{"compound": "MgYNi2Ga2", "space_group": "#164", "system": "(10-10) face, slab thickness = 7.2 Å", "method": "DFT (PBEsol)", "work function [eV]": 4.03}
{"compound": "VRu3", "space_group": "Pm-3m", "method": "r2SCAN meta-GGA", "lattice constant a [Å]": 3.775, "density [g/cm³]": 10.93, "mean distance to the nearest neighbour [Å]": 2.669, "shortest distance between two atoms [Å]": 2.669}
{"compound": "Hf3ZrTiN5", "space_group": "#160", "system": "arsenic replacing nitrogen (As_N) (site 2 of 5), 1 in every 20 substituted", "method": "vdW-DF3-opt2", "remark": "doubtful: it includes the strain energy of another functional's geometry", "substitution energy [eV]": 5.68}
{"compound": "ordered In0.5Al0.5Se", "space_group": "#15", "method": "DFT (PBEsol)", "remark": "without LO-TO splitting", "top optical phonon [cm⁻¹]": 404}
{"compound": "wolframite indium niobate", "system": "molybdenum replacing niobium (Mo_Nb), 1 in every 4 substituted", "method": "DFT (PBEsol)", "remark": "doubtful: differences from other cells or methods may come from unequal k-meshes, smearings or other settings", "largest spin moment on one atom [μB]": 0.466}
{"compound": "MgYAg", "space_group": "#189", "method": "r2SCAN meta-GGA", "density [g/cm³]": 5.221, "mean distance to the nearest neighbour [Å]": 2.930, "lattice constant a [Å]": 7.759, "lattice constant c [Å]": 4.046, "mean distance from Y to its 11 nearest neighbours [Å]": 3.276, "measured": "a = 7.661, c = 4.138 Å (diffraction)"}
{"compound": "Cd4FeOSe4", "space_group": "#82", "method": "HSE06 hybrid DFT", "remark": "doubtful: it includes the strain energy of another functional's geometry", "energy of formation [eV per atom]": -0.77}
{"compound": "alpha-PbO2-type titanium dioxide", "system": "cobalt replacing titanium (Co_Ti), 25% Co-doped", "method": "r2SCAN meta-GGA", "lattice constant a [Å]": 4.455, "lattice constant b [Å]": 5.402, "lattice constant c [Å]": 4.886, "mean distance from the doped site to its 6 nearest neighbours [Å]": 1.875, "change in volume per atom [%]": -4.155}
{"compound": "Ba2Pt2In", "space_group": "#15", "system": "(0 1 0) face, slab thickness = 6.2 Å", "method": "DFT (PBEsol)", "work function [eV]": 2.52}
{"compound": "VWPd4", "space_group": "P4/mmm", "method": "DFT-LDA", "density of states within about 0.2 eV of the Fermi level [states/eV per atom]": 0.873}
{"compound": "tetragonal calcium tungstate", "system": "hafnium replacing calcium (Hf_Ca), 10% Hf-doped", "method": "HSE06 hybrid DFT", "calculated widest gap near the Fermi level [eV]": 4.768, "calculated gap between filled and empty levels [eV]": 0.097, "net spin moment of the cell [μB]": 2}
{"compound": "HfZrTa4Mo2C6", "space_group": "#6", "method": "r2SCAN+SOC", "remark": "doubtful: it includes the strain energy of another functional's geometry", "energy of mixing from HfTa2MoC3 and ZrTa2MoC3 in the R3m structure [meV/atom]": 0.726}
{"compound": "copper antimony disulfide (CuSbS2)", "space_group": "#2", "system": "nickel replacing copper (Ni_Cu) (2-fold site), 1 in every 8 substituted", "method": "DFT-LDA", "remark": "doubtful", "net spin moment of the cell [μB]": 0.000, "largest spin moment on one atom [μB]": 0.000}
{"compound": "Cu3AsS4", "space_group": "#215", "system": "aluminum replacing arsenic (Al_As), 1 in every 4 substituted", "method": "r2SCAN meta-GGA", "density of states within about 0.4 eV of the Fermi level [states/eV per atom]": 0.423}
{"compound": "PtPd5As", "space_group": "#123", "system": "silicon replacing arsenic (Si_As), 1 in every 4 substituted", "method": "DFT (PBEsol)", "substitution energy [eV]": -1.04}
{"compound": "Au2AgZn", "space_group": "#123", "method": "r2SCAN meta-GGA", "calculated band gap [eV]": 0.00}